Computed values

Crystal & Symmetry & Case & Method & Remark & Theoretical least direct gap [eV] & experimental value \\
\hline
KY(TeO3)2 & Pnma & on the r2SCAN structure & HSE06 with spin-orbit coupling & - & 4.23 & - \\
rock-salt BaS & Fm-3m & on the r2SCAN+rVV10 structure & DD-r2SCANH with spin-orbit coupling & - & 3.92 & smallest direct gap = 3.94 eV (NaCl structure, 2 K, at X) \\
K3SmAs2S8 & C2/c & - & HSE06+D3 & 4f levels left out & 2.91 & band gap = 2.2 eV (UV/vis/NIR spectroscopy) \\
KAg11V4O16 & Pbca & - & PBE+U & - & 1.00 & - \\
rutile-type FeF2 & - & - & HSE06+D3 & D3 may have made this false & 3.85 & - \\
Li(H2SeO3)(HSeO3) & Pc & geometry: r2SCAN & CAM-B3LYP & - & 9.14 & optical gap = 4.9 eV (single crystal, 298 K, approximate value, optical absorption edge) \\
chalcopyrite ZnSnAs2 & - & geometry: r2SCAN-rVV10 & HSE06 with spin-orbit coupling & - & 0.64 & band gap = 0.7 eV (polycrystal, thermal gap from Arrhenius slope of high-temperature conductivity) \\
CsGdCdSe3 & Cmcm & - & r2SCAN+rVV10 & - & 2.57 & band gap = 2.54 eV (single crystal, (001) face) \\
Ba3Dy2P4S16 & Pbcn & geometry: r2SCAN & CAM-B3LYP & 4f levels left out & 6.33 & - \\
Rh2O3 & R-3c & - & PBE0 & - & 3.50 & Rh2O3 (III, Pbca): band gap = 1.2 eV \\
calcite-type GaBO3 & - & geometry: r2SCAN & G0W0 from r2SCAN & - & 7.27 & - \\
melilite-type Sr2CdGe2OS6 & - & geometry: r2SCAN & r2SCANh & - & 3.64 & band gap = 3.13 eV (powder, 295 K, diffuse reflectance) \\
cotunnite-type CaH2 & - & - & PBE0 & - & 5.60 & - \\
Sb5O7I & P2_1/c & geometry: r2SCAN-rVV10 & mBJ & - & 3.40 & optical gap = 3.3 eV (2MC, single crystal, 298 K, optical absorption edge) \\
chalcopyrite CuInTe2 & - & - & HSE06, corrected for spin-orbit coupling & - & 0.78 & band gap = 0.95 eV \\
cubic CsSnCl3 & Pm-3m & on the r2SCAN+rVV10 structure & HSE06 & - & 1.14 & band gap = 2.83 eV (cubic perovskite, powder, 300 K, UV-visible diffuse reflectance) \\
ferroelectric Sn2P2S6 & - & - & r2SCANh & - & 2.99 & - \\
Co3Al2Si3O12 & Ia-3d & - & r2SCAN0 & - & 6.76 & - \\
jalpaite (Ag3CuS2) & - & geometry: r2SCAN & G0W0 from HSE06 & - & 1.16 & band gap = 1.05 eV (room-temperature tetragonal, powder, 300 K, diffuse reflectance) \\
wolframite-type MgWO4 & P2/c & on the r2SCAN structure & B3LYP & - & 5.24 & optical gap = 4.17 eV (at an unstated temperature, by ultraviolet–visible spectroscopy, on a sample made by solid-state reaction) \\
zinc-blende AlAs & F-43m & geometry: r2SCAN & HISS & - & 3.34 & smallest direct gap = 3.02 eV (298 K, at zone centre) \\
witherite (BaCO3) & - & - & HSE06+D3 & - & 6.33 & - \\
Ag6Mo10O33 & P-1 & - & r2SCANh & - & 2.95 & - \\
KF & Fm-3m & geometry: r2SCAN & B3LYP & - & 8.48 & band gap = 10.9 eV \\